cesium scandium thallium chloride (Cs2ScTlCl6) in Fm-3m, biaxial ε∥ = -0.8%, (001) plane
functional: DFT (PBEsol)
theoretical band gap: 3.22 eV

Fe-Ag compound FeAg3 in Pmm2
functional: PET-OMat-S (machine-learned potential)
remark: without LO-TO splitting
top optical phonon: 181 cm-1

Sn2Ge3Si3 in Cm, +2.4% uniaxial strain along [100], other dimensions held
functional: DFT (r2SCAN)
remark: doubtful: so small a gap may close between the k-points
theoretical band gap: 0.04 eV

Bi2Se2Te, sheet, +1% biaxial strain in its plane
functional: DFT (PBE)
electron affinity: 4.98 eV

rock-salt YP in Fm-3m
functional: PBE+SOC
density of states within about 0.2 eV of the Fermi level: 0.106 states/eV per atom

t-hafnia
functional: GW (G0W0 from LDA)
theoretical band gap: 6.53 eV
experimental value: HfO2 (amorphous): band gap 5.7 eV (electron energy loss spectroscopy)

Ti4SSe5Te2 in Pm
functional: PBE+D3(BJ)
volume: 21.9 Å³/atom

ordered Ba0.5Ca0.5F2 in P4/mmm, biaxial ε∥ = +3%, (001) plane
functional: DFT (PBE)
volume: 17.9 Å³/atom

B4N3P in P-43m
functional: optB88-vdW
bulk modulus: 278 GPa

iron lanthanum bismuth oxide (FeLa2BiO6) in R-3, uniaxial strain ε = +0.8% along [1-100]
functional: DFT (PBE)
largest spin moment on one atom: 4.122 μB

Fe-Ni-Pt compound Fe5Ni3Pt2 in R-3m
functional: PET-OMat-S (machine-learned potential)
remark: without LO-TO splitting
top optical phonon: 237 cm-1

Zn5S2Se2Te in R3m, biaxial ε∥ = +1.6%, (10-10) plane
functional: DFT (PBE)
lattice constant c: 50.38 Å
density: 4.721 g/cm³
mean distance to the nearest neighbour: 2.439 Å
shortest distance from S to its first shell of neighbours: 2.363 Å
longest distance from S to its first shell of neighbours: 2.457 Å
strain normal to the (10-10) plane: -1.177 %

vacancy-ordered double perovskite cesium tellurium chloride in Fm-3m, biaxial ε∥ = +1%, (001) plane
functional: DFT (PBEsol)
energy relative to the unstrained cell: 0.194 meV/atom
mean in-plane stress, positive in tension: 0.168 GPa

InBSb2 in P-4m2, +3% biaxial strain in the (100) plane
functional: revTPSS
density of states within about 0.2 eV of the Fermi level: 0.261 states/eV per atom
mean Fermi velocity: 5.740 10⁵ m/s

strontium manganese oxide (Sr2Mn2O5) in Pbam
functional: DFT (r2SCAN)
net moment: 0.89 μB/atom

ScTaCd2As2 in F222
functional: DFT (PBEsol)
energy of formation: -0.13 eV/atom

ruthenium(IV) oxide in Pa-3
functional: DFT (PBE)
volume: 9.6 Å³/atom
experimental value: RuO2 (P42/mnm): volume 10.46 Å³/atom (diffraction)

lithium lanthanum copper oxide (LiLa4CuO8) in Cmmm, uniaxial ε_[100] = +2.4%, ε⊥ = 0
functional: PET-MAD-S 1.6 (machine-learned potential)
energy relative to the unstrained cell: 4.775 meV/atom
uniaxial stress, positive in tension: 4.802 GPa

potassium lithium tantalum oxide (KLiTa2O6) in Pmm2
functional: DFT (LDA)
energy of formation: -3.02 eV/atom

BiNbSe4 in P-6m2
functional: PBE+D3(BJ)
volume: 23.9 Å³/atom

spinel nickel germanate
functional: DFT (LDA)
largest spin moment on one atom: 1.527 μB
experimental value: ordered moment 2.2 μB (spinel, for Ni, neutron diffraction)

ordered Ge0.5Si0.5C in I-42d
functional: HSE06@PBE
theoretical smallest direct gap: 2.389 eV

V5MnO9F3 in Amm2
functional: PBE+U
net moment: 0.61 μB/atom

vacancy-ordered double perovskite cesium hexachlorotitanate
functional: PET-MAD-S 1.6 (machine-learned potential)
volume: 30.4 Å³/atom
experimental value: volume 29.64 Å³/atom (diffraction)

V2MoReS8, sheet, +4.5% uniaxial strain in its plane, at right angles to a shortest lattice vector, other dimensions held
functional: DFT (PBEsol)
work function: 5.88 eV

lithium calcium aluminum fluoride in P-31c, biaxial ε∥ = -0.75%, (0001) plane
functional: DFT (PBEsol)
mean electron mass: 0.58 m_e

GeSnSTe in P4/mmm, 2 GPa
functional: DFT (r2SCAN)
volume: 25.4 Å³/atom

SbAlP2 in R3m
functional: PET-OMAD-S (machine-learned potential)
elastic constant C11: 87.14 GPa
elastic constant C12: 31.86 GPa
elastic constant C13: 17.11 GPa
elastic constant C33: 44.50 GPa
elastic constant C44: -17.37 GPa

Cs2SnBr3I3 in Fmm2
functional: DFT (PBE)
energy of formation: -1.21 eV/atom

Sc2InN3 in Immm, -3% uniaxial strain along [010]
functional: LAK
remark: doubtful: it includes the strain energy of another functional's geometry
energy relative to the unstrained cell: 12.23 meV/atom

niobium nitride in Fm-3m, at the lattice parameters of ZrN
functional: DFT (PBE)
elastic constant C44: 63.70 GPa
Poisson's ratio (Hill average): 0.296
longitudinal speed of sound in a polycrystal: 6.249 km/s
transverse speed of sound in a polycrystal: 3.366 km/s
elastic Debye temperature: 486.9 K
experimental value: unstrained NbN (Fm-3m): C44 117 GPa (295 K, neutron scattering), Poisson's ratio 0.26 (sound velocity), Debye temperature 363 K (calorimetric, heat capacity); unstrained NbN (hexagonal epsilon-NbN, P63/mmc): longitudinal speed of sound 8.77 km/s (ceramic, 300 K, ultrasonic interferometry), transverse speed of sound 4.91 km/s (ceramic, 300 K, ultrasonic interferometry)

silver thiogallate in P-4m2
functional: PET-OMAD-S (machine-learned potential)
energy relative to the I-42d order: 29.07 meV/atom